Computed values

| Compound | Symmetry | Method | Mean atomic volume [Å³/atom] | measured |
|---|---|---|---|---|
| La₅Al₅Sn | P-6m2 | DFT-r2SCAN | 26 | - |
| Pd₅AgSb | P4/mmm | DFT-r2SCAN | 17 | - |
| Sr₃Cu₂TaO₉ | P-3m1 | DFT-r2SCAN | 12 | - |
| Tl₃Np₃ZrS₈ | R-3m | r2SCAN+rVV10 | 28 | - |
| PuOs2 | Fd-3m | DFT-r2SCAN | 18 | volume = 17.79 Å³/atom (diffraction) |
| γ2-CoZn₁₃ | - | DFT-r2SCAN | 14 | volume = 14.32 Å³/atom (diffraction) |
| Sr2ZnSbO6 | P21/c | DFT-r2SCAN | 13 | - |
| LiScIn₂I₆ | R3 | r2SCAN+rVV10 | 37 | - |
| Na2LiNi3O6 | P-1 | r2SCAN+U | 9 | - |
| Rh2PdB2 | Cc | DFT-r2SCAN | 11 | - |
| SrNiPdSb₂ | P4/nmm | DFT-r2SCAN | 22 | - |
| Li₂CrV(PO₄)₂(OH)₂ | P-1 | r2SCAN+U | 10 | - |